Simulation summary

| formula | space group | system | method | remark | result | lab value |
|---|---|---|---|---|---|---|
| monoclinic Sc<sub>2</sub>Co<sub>3</sub>CuAu<sub>3</sub> | No. 8 | - | DFT-r2SCAN | - | magnetic moment per atom 0.41 Bohr magnetons per atom | - |
| monoclinic NaZr<sub>2</sub>VF<sub>11</sub> | No. 12 | - | DFT-HSE06 | - | calculated maximum bandgap in the neighbourhood of the Fermi energy 3.250 eV; calculated electronic gap between occupied and empty levels 3.250 eV; highest spin moment of any atom 2.455 μ_B | - |
| tetragonal In<sub>4</sub>P<sub>2</sub>AsSb | No. 115 | Ge<sub>Sb</sub> center, 1/4 substitution | PBEsol+D3(BJ) | doubtful | total magnetization of the cell 0.250 μ_B; highest spin moment of any atom 0.084 μ_B | - |
| Heusler TiPd2Al | Fm-3m | Mo substituting for Ti, 1 in 8 | r²SCAN+D3(BJ)-ATM+SOC | - | electronic density of states near the Fermi level (within about 0.4 eV) 0.710 states/eV per atom | - |
| tetragonal Hf<sub>2</sub>CN(110) surface | No. 129 | 11.4 Å thick | DFT-HSE06 | doubtful: it includes the strain energy of another functional's geometry | surface formation energy 1.73 J m-2 | - |
| BiSbSeTe2 | - | sheet | HSE12s | doubtful | VBM depth below vacuum 5.52 eV | - |
| Ca5Au2 | C2/c | (001) surface, 3.8 Å film | r²SCAN+D3(BJ)-ATM | - | surface formation energy 0.71 J m-2 | - |
| WC-type NbN | - | As<sub>Nb</sub> center, 1/18 substitution | DFT-r2SCAN | - | electronic density of states near the Fermi level (within about 0.4 eV) 0.121 states/eV per atom | - |
| tetragonal HfCuAl<sub>5</sub> | No. 123 | - | DFT-HSE06 | - | electronic density of states near the Fermi level (within about 0.4 eV) 0.351 states/eV per atom | - |
| trigonal Y<sub>6</sub>CuBi<sub>2</sub> | No. 157 | neutral Bi<sub>i</sub> center, 27-site supercell, all Δμ = 0 relative to the elemental phases | DFT (LDA) | doubtful: it includes the strain energy of another functional's geometry | ΔE<sub>f</sub> -1.63 eV | - |
| orthorhombic LaAuCuPt | No. 36 | - | DFT-PBEsol | - | volume per atom 19.5 A^3/atom | - |
| AuBa2N2 | #15 | - | DFT-HSE06 | doubtful: it includes the strain energy of another functional's geometry | E<sub>form</sub> -0.49 eV per atom | - |
| CsSr2Nb3O10 | P4/mmm | - | DFT-HSE06 | - | calculated maximum bandgap in the neighbourhood of the Fermi energy 2.889 eV; calculated electronic gap between occupied and empty levels 2.889 eV | - |
| trigonal Na<sub>2</sub>CdSTe | No. 156 | - | DFT-PBEsol | - | Debye temperature derived from elastic moduli 207.4 K | - |
| orthorhombic SnSi<sub>3</sub>CGe<sub>3</sub> | No. 25 | neutral Ge<sub>Sn</sub> center, 32-site supercell, all Δμ = 0 relative to the elemental phases | DFT-r2SCAN | - | ΔE<sub>f</sub> -0.58 eV | - |
| Ag3AsO4 | P-1 | neutral Ag vacancy (site 1 of 4), 32-atom cell, from the pure elements | AM05 | doubtful: it includes the strain energy of another functional's geometry | ΔE<sub>f</sub> 0.25 eV | - |
| SbP3S6 | Pmc21 | - | r²SCAN+D3(BJ) | - | m<sub>h</sub>* (harmonic average over directions) 1.814 m_0 | - |
| wurtzite-stannite Ag2ZnGeS4 | - | Hg-for-Zn substitution (Hg_Zn), site fraction 1/4 | DFT-r2SCAN | - | calculated maximum bandgap in the neighbourhood of the Fermi energy 1.067 eV; calculated electronic gap between occupied and empty levels 1.067 eV | undoped Ag2ZnGeS4 (tetragonal, I-42m): band gap 2.5 eV |
| orthorhombic HfTi<sub>3</sub>O<sub>8</sub> | No. 71 | - | DFT-r2SCAN | - | volume per atom 10.9 A^3/atom | - |
| PtAu<sub>3</sub> | - | (110) film, approx. thickness: 8 Å, orientation: {100} (parent cubic basis), substitution: Cu for outermost Au | DFT (LDA) | - | WF 4.75 eV | - |
| SrTeH6 | C2/m | - | TASK | doubtful | m<sub>h</sub>* (harmonic average over directions) 0.576 m_0 | - |
| ZnIn2Se4 | P-42m | - | DFT-HSE06 | - | volume per atom 27.6 A^3/atom | ZnIn2Se4 (I-4): volume 26.60 Å³/atom (diffraction) |
| Ta7Si | I4/mmm | - | AM05 | - | electronic density of states near the Fermi level (within about 0.4 eV) 0.961 states/eV per atom | - |
| SrPd2Al | P63/mmc | - | DFT-r2SCAN | - | electronic density of states near the Fermi level (within about 0.2 eV) 0.406 states/eV per atom | - |
| Ba2Ag4SbAs3 | P-4m2 | neutral Ba vacancy, 30-atom cell | DFT-PBEsol | doubtful: the average over energy may be far from the value at the Fermi level itself, and can even change the other way | electronic density of states near the Fermi level (within about 0.4 eV) 0.379 states/eV per atom | - |
| Cu2CdSnTe4 | I-42m | Mn substituting for Cu, 25% Mn | DFT (LDA) | doubtful: the moment doesn't fit the electron count, so bands are partly filled on this k-mesh | total magnetization of the cell 4.356 μ_B; highest spin moment of any atom 4.509 μ_B | - |
| Pd3Se2 | R32 | - | DFT (LDA) | doubtful: it includes the strain energy of another functional's geometry | E<sub>form</sub> -0.30 eV per atom | - |
| tetragonal Ni<sub>2</sub>CuAl<sub>3</sub> | No. 123 | - | SevenNet-l3i5 (machine-learned potential) | - | E<sub>form</sub> -0.54 eV per atom | - |
| orthorhombic LaCoNiGa<sub>5</sub> | No. 44 | - | SOGGA | - | electronic density of states near the Fermi level (within about 0.4 eV) 0.420 states/eV per atom | - |
| tetragonal Rb<sub>2</sub>TeO<sub>4</sub> | No. 139 | neutral F<sub>i</sub> center, supercell of 35 atoms | HISS | - | calculated maximum bandgap in the neighbourhood of the Fermi energy 3.232 eV; calculated electronic gap between occupied and empty levels 0.242 eV; total magnetization of the cell 1 μ_B; highest spin moment of any atom 0.272 μ_B | - |
| ZrIr7 | Fm-3m | - | vdW-DF-cx | - | electronic density of states near the Fermi level (within about 0.4 eV) 0.754 states/eV per atom | - |
| tetragonal Ru<sub>3</sub>RhAl<sub>4</sub> | No. 123 | Sn<sub>Al</sub> center (next to 4 Rh and 4 Ru), 1/16 substitution | DFT-r2SCAN | doubtful | electronic density of states near the Fermi level (within about 0.4 eV) 0.520 states/eV per atom | - |